Simulation summary

At the r2SCAN+rVV10 level, Cu2TiSe3 [C2/m] shows a shear modulus G of 31 GPa and a Young's modulus (Y) of 80 GPa.
According to r2SCAN, A15 Cr3Ir has a shear modulus G of 108 GPa and a Young's modulus (Y) of 266 GPa.
According to r2SCAN+D4, As2Se [P-3m1] has a shear modulus G of 23 GPa and a Young's modulus (Y) of 58 GPa.
At the r2SCAN level, BeCdGe2Sb4 [I-4] shows a shear modulus G of 31 GPa and a Young's modulus (Y) of 77 GPa.
According to r2SCAN, lead lanthanum copper sulfide (PbLaCuS3) [Pnma] has a shear modulus G of 32 GPa and a Young's modulus (Y) of 83 GPa.
According to r2SCAN, hafnium zirconium carbide (Hf3ZrC2) [R-3m] has a shear modulus G of 79 GPa and a Young's modulus (Y) of 201 GPa.
At the r2SCAN level, Ca3As2 [R-3c] shows a shear modulus G of 18 GPa and a Young's modulus (Y) of 48 GPa.
At the r2SCAN+rVV10 level, tetragonal thallium indium ditelluride [I4/mcm] shows a shear modulus G of 16 GPa and a Young's modulus (Y) of 40 GPa.
According to r2SCAN, MgBeO2 [Pna21] has a shear modulus G of 81 GPa and a Young's modulus (Y) of 209 GPa.
According to r2SCAN, RuZn4 [I4/m] has a shear modulus G of 52 GPa and a Young's modulus (Y) of 139 GPa.
According to r2SCAN, Fe2Ni3 intermetallic [P4/mmm] has a shear modulus G of 95 GPa and a Young's modulus (Y) of 246 GPa.
According to r2SCAN, MgSnF6 (magnesium hexafluorostannate) [Fm-3m] has a shear modulus G of 41 GPa and a Young's modulus (Y) of 105 GPa.
According to r2SCAN+rVV10, WSb3C8N8H20F24 [P1] has a shear modulus G of 10 GPa and a Young's modulus (Y) of 25 GPa.
According to r2SCAN, barium magnesium phosphide (BaMg2P2) [P-3m1] has a shear modulus G of 41 GPa and a Young's modulus (Y) of 98 GPa.
At the r2SCAN level, Ti3Ga4 intermetallic [I4/mmm] shows a shear modulus G of 70 GPa and a Young's modulus (Y) of 176 GPa.
According to r2SCAN, lanthanum niobium oxide (LaNb7O12) [P21/c] has a shear modulus G of 96 GPa and a Young's modulus (Y) of 244 GPa.
At the r2SCAN+rVV10 level, InAl4Sb5 [Imm2] shows a shear modulus G of 30 GPa and a Young's modulus (Y) of 76 GPa.
According to PBEsol, yttrium bismuth oxide (Y2BiO2) [I4/mmm] has a shear modulus G of 38 GPa and a Young's modulus (Y) of 97 GPa.
When CsCaF3 (Pm-3m) is measured, the shear modulus is 30.6 GPa (Voigt average of measured elastic constants). According to r2SCAN+rVV10, cubic perovskite cesium calcium fluoride has a shear modulus G of 32 GPa and a Young's modulus (Y) of 82 GPa.
At the r2SCAN level, Ta24W7Mn intermetallic [Fmmm] shows a shear modulus G of 77 GPa and a Young's modulus (Y) of 208 GPa.
According to r2SCAN, yttrium zirconium oxide (YZr3O) [Pm-3m] has a shear modulus G of 49 GPa and a Young's modulus (Y) of 128 GPa.
According to r2SCAN, Sr5Al9 intermetallic [R-3m] has a shear modulus G of 35 GPa and a Young's modulus (Y) of 84 GPa.
According to r2SCAN, Y2Si4CN6 [P21/c] has a shear modulus G of 109 GPa and a Young's modulus (Y) of 273 GPa.
At the r2SCAN level, Co3Ni8 intermetallic [C2/m] shows a shear modulus G of 102 GPa and a Young's modulus (Y) of 266 GPa.